AlGa₂P₃ (Cmc2₁), Cmc21-ordered, unlike-pair fraction 56%
functional: PBE
volume: 21.2 Å3/atom

FeCo₃ (Pm3̄m)
functional: PBEsol
magnetic moment per atom: 1.86 Bohr magnetons per atom

beta′-AgZn (Pm-3m)
functional: WC
C44: 63.94 GPa
Poisson's ratio ν_H in the Hill approximation: 0.393
experiment: C44 = 54.8 GPa (ultrasonic pulse-echo data of Matsuo 1980)

Sn₂Cu₃Ag₃ (Pm)
functional: PET-OMat-S (machine-learned potential)
remark: without LO-TO splitting
top zone-centre optical mode: 172 cm-1

LiZn₄PBi₂ (P4/mmm)
functional: WC
volume: 26.2 Å3/atom

Ni₅Fe₂ (C2/m), (001) biaxial strain, ε = +3%
functional: PBE
magnetic moment per atom: 1.23 Bohr magnetons per atom

VInP₂Cl₂ (Pm), (100) biaxial strain, ε = +0.5%
functional: rev-vdW-DF2
volume: 21.0 Å3/atom

NbTaK₂O₆ (Pm)
functional: r²SCAN
CBM effective mass: 0.50 m_e

Nb₃CB₂ (Amm2)
functional: PET-OMAD-S (machine-learned potential)
volume: 11.9 Å3/atom

Al2Ga2P3As (Pm)
functional: PBEsol
volumetric mass density: 3.584 g/cc
average nearest-neighbour interatomic distance: 2.374 angstrom
lattice parameter a: 6.399 angstrom
unit-cell edge length b: 3.888 angstrom
c-axis length: 6.728 angstrom
lattice angle β of the conventional cell: 90.03 degrees

ScN (P6₃/mmc)
functional: LDA
volume: 12.8 Å3/atom
experiment: ScN (Fm-3m): volume = 11.39 Å³/atom (diffraction)

CsAsO₂ (P6₃/mmc)
functional: PBE
remark: doubtful: it includes the strain energy of another functional's geometry
formation energy per atom: -1.02 eV/atom

Ta2O5 (Pmm2)
functional: LDA
volume: 12.2 Å3/atom
experiment: Ta2O5 (Pmmm): volume = 12.73 Å³/atom (diffraction)

Pb2Hg2S3Se (R3m)
functional: PBE
formation energy per atom: -0.25 eV/atom

CoAu2Ag (C2/m), -0.8% uniaxial strain along [100]
functional: EAM (force field)
volume: 15.4 Å3/atom

Ni2Ge (P63/mmc)
functional: PBEsol
density of electronic states g(E) within roughly 0.2 eV on either side of the Fermi level: 0.601 states/eV per atom

W (Im-3m)
functional: AM05
bulk modulus B: 337 GPa
experiment: bulk modulus = 310 GPa (bcc)

Pb₃GeTe₄ (Cm), 3 GPa
functional: LDA
CBM effective mass: 0.24 m_e

TaKO₃ (Pm3̄m), (001) biaxial strain, ε = -3%
functional: PET-OMat-S (machine-learned potential)
E(ε) − E(0): 37.25 meV per atom
average in-plane stress (tensile positive): -16.40 GPa

LiInO (P4̄2m)
functional: PBEsol
volume: 16.4 Å3/atom

AgCo (Pm3̄m)
functional: PBE
magnetic moment per atom: 0.84 Bohr magnetons per atom

chalcopyrite In₀.₅Ga₀.₅P (I4̄2d)
functional: PBEsol
lattice parameter a: 5.667 angstrom
c-axis length: 11.24 angstrom
volumetric mass density: 4.535 g/cc
average nearest-neighbour interatomic distance: 2.407 angstrom
minimum first-shell distance around Ga: 2.363 angstrom
longest Ga bond length in the first coordination shell: 2.363 angstrom

V₂MnCd₂O₈ (Cmce)
functional: PBE+U
formation energy per atom: -2.06 eV/atom

Pb₄GeCSn₂ (Pm)
functional: PBEsol
formation energy per atom: 0.41 eV/atom